Task: estimate the OFR2 result for AlNZr2 in R-3m.
Answer: density of states N(E) averaged over approximately E_F ± 0.2 eV 0.366 states/eV per atom and mean carrier speed at the Fermi energy 4.698 10⁵ m/s

Task: estimate the r2SCAN meta-GGA result for Hf2InC (hafnium indium carbide) in R-3m.
Answer: density of states N(E) averaged over approximately E_F ± 0.2 eV 0.223 states/eV per atom, mean carrier speed at the Fermi energy 6.791 10⁵ m/s, polarization-averaged intraband plasma energy 4.280 eV, intraband plasma frequency ω_p (E ∥ ab) 5.002 eV, c-axis unscreened plasma energy 2.215 eV and directionally averaged resistivity–mean free path product 20.07 10⁻¹⁶ Ω m²

Task: estimate the r²SCAN-L result for AlAsC2Hf4 in P-6m2.
Answer: density of states N(E) averaged over approximately E_F ± 0.2 eV 0.411 states/eV per atom

Task: estimate the r2SCAN meta-GGA result for rock-salt titanium(III) nitride (+1.5% biaxial strain in (001), no Poisson relaxation).
Answer: density of states N(E) averaged over approximately E_F ± 0.2 eV 0.424 states/eV per atom, mean carrier speed at the Fermi energy 7.039 10⁵ m/s, polarization-averaged intraband plasma energy 7.645 eV, intraband plasma frequency ω_p (E ∥ ab) 7.593 eV, c-axis unscreened plasma energy 7.748 eV and directionally averaged resistivity–mean free path product 6.152 10⁻¹⁶ Ω m²
Experimentally, unstrained TiN (Fm-3m) has a plasma energy of 7 eV.

Q: What does TM give for Al3As2P in I4/mmm?
A: The density of states N(E) averaged over approximately E_F ± 0.2 eV is 0.369 states/eV per atom.

Q: What does r2SCAN meta-GGA give for Ag4Pt2GaSi in P-6m2?
A: The density of states N(E) averaged over approximately E_F ± 0.2 eV is 0.425 states/eV per atom.

Task: estimate the rev-vdW-DF2 result for CuRhTe4 in P2/m (+0.8% [100] uniaxial strain).
Answer: density of states N(E) averaged over approximately E_F ± 0.2 eV 0.304 states/eV per atom

Task: estimate the DFT (PBEsol) result for CaZn2AlSi in I-4m2.
Answer: density of states N(E) averaged over approximately E_F ± 0.2 eV 0.183 states/eV per atom, polarization-averaged intraband plasma energy 4.940 eV, intraband plasma frequency ω_p (E ∥ ab) 5.907 eV, c-axis unscreened plasma energy 1.849 eV, directionally averaged resistivity–mean free path product 20.68 10⁻¹⁶ Ω m² and in-plane ρ_0 × λ (⊥ c) 14.59 10⁻¹⁶ Ω m²

Task: estimate the LAK result for CuGa5Zr3 in P-62m.
Answer: density of states N(E) averaged over approximately E_F ± 0.2 eV 0.602 states/eV per atom

Q: What does HSE06 hybrid DFT give for Ni2Si (dinickel silicide) in Fm-3m?
A: The density of states N(E) averaged over approximately E_F ± 0.2 eV is 0.490 states/eV per atom and the mean carrier speed at the Fermi energy is 6.716 10⁵ m/s.

Task: estimate the HSE06 hybrid DFT result for LaP2Rh2 in I4/mmm.
Answer: density of states N(E) averaged over approximately E_F ± 0.2 eV 0.504 states/eV per atom, C11 259.4 GPa, C12 131.6 GPa, C13 81.97 GPa, C33 107.3 GPa and C44 -34.76 GPa

Task: estimate the optB88-vdW result for MoSnW6 in Pm-3 (cell parameters taken from Nb6MoSn) (remark: doubtful).
Answer: density of states N(E) averaged over approximately E_F ± 0.2 eV 0.682 states/eV per atom

Q: What does r2SCAN meta-GGA give for Rh3Zn2Sb in P-3m1?
A: The density of states N(E) averaged over approximately E_F ± 0.2 eV is 0.528 states/eV per atom.

Q: What does PBEsol+SOC give for Co2Ni2GeSi in P4mm?
A: The density of states N(E) averaged over approximately E_F ± 0.2 eV is 1.160 states/eV per atom, the maximum local spin moment is 0.386 μ_B and the highest atom-resolved orbital moment m_L in absolute value is 0.047 μ_B.

Task: estimate the WC result for Zr2Nb2VN5 in P3m1.
Answer: density of states N(E) averaged over approximately E_F ± 0.2 eV 0.370 states/eV per atom

Q: What does DFT-LDA give for Cu5Ge in R32 (+2.4% isotropic strain within the (0001) plane)?
A: The density of states N(E) averaged over approximately E_F ± 0.2 eV is 0.300 states/eV per atom, the strain energy is 11.62 meV atom⁻¹ and the mean in-plane normal stress in the tension-positive convention is 6.074 GPa.

Q: What does DFT (PBEsol) give for AgCIrSr2 in P4/mmm?
A: The density of states N(E) averaged over approximately E_F ± 0.2 eV is 0.361 states/eV per atom, the G_H is 36.27 GPa, the polycrystalline Young's modulus (Hill) is 93.00 GPa, the C11 is 116.4 GPa, the C12 is 19.07 GPa and the C13 is 20.79 GPa.

Q: What does DFT (PBEsol) give for PRu2Zn in P4/mmm?
A: The density of states N(E) averaged over approximately E_F ± 0.2 eV is 0.667 states/eV per atom, the mean carrier speed at the Fermi energy is 3.731 10⁵ m/s, the polarization-averaged intraband plasma energy is 6.489 eV, the intraband plasma frequency ω_p (E ∥ ab) is 6.786 eV, the c-axis unscreened plasma energy is 5.850 eV and the directionally averaged resistivity–mean free path product is 7.804 10⁻¹⁶ Ω m².

Task: estimate the rVV10 result for CV2 in P-3m1 (+1.2% [11-20] uniaxial strain).
Answer: density of states N(E) averaged over approximately E_F ± 0.2 eV 0.560 states/eV per atom, mean carrier speed at the Fermi energy 2.963 10⁵ m/s, strain energy 1.088 meV atom⁻¹ and uniaxial stress (tension positive) -0.359 GPa

Task: estimate the MS2 result for BaGeSb in P-6m2 (cell parameters taken from BaGeAs).
Answer: density of states N(E) averaged over approximately E_F ± 0.2 eV 0.495 states/eV per atom

Task: estimate the r²SCAN+SOC result for CeScSi in I4/mmm (-3% isotropic strain within the (001) plane).
Answer: density of states N(E) averaged over approximately E_F ± 0.2 eV 1.745 states/eV per atom, maximum local spin moment 1.012 μ_B and highest atom-resolved orbital moment m_L in absolute value 0.250 μ_B
In the lab, unstrained CeScSi (P-1) shows an ordered moment of 1.51 μB (for Ce, 1.5 K, neutron powder diffraction).

Task: estimate the SOGGA result for Ga2Zr in P6/mmm (strained +3% in shear between [0001] and [11-20]).
Answer: density of states N(E) averaged over approximately E_F ± 0.2 eV 0.190 states/eV per atom, strain energy 4.533 meV atom⁻¹ and shearing stress (τ) 2.822 GPa

Q: What does DFT (PBEsol) give for CoGaPtZn in F-43m (remark: not the ground state)?
A: The density of states N(E) averaged over approximately E_F ± 0.2 eV is 0.481 states/eV per atom, the mean carrier speed at the Fermi energy is 4.473 10⁵ m/s, the spin polarization ratio near the Fermi energy is 35.74 %, the C11 is 177.1 GPa, the C12 is 198.6 GPa and the C44 is 90.52 GPa.

Q: What does optB88-vdW give for AsSeZr in Immm?
A: The density of states N(E) averaged over approximately E_F ± 0.2 eV is 0.164 states/eV per atom.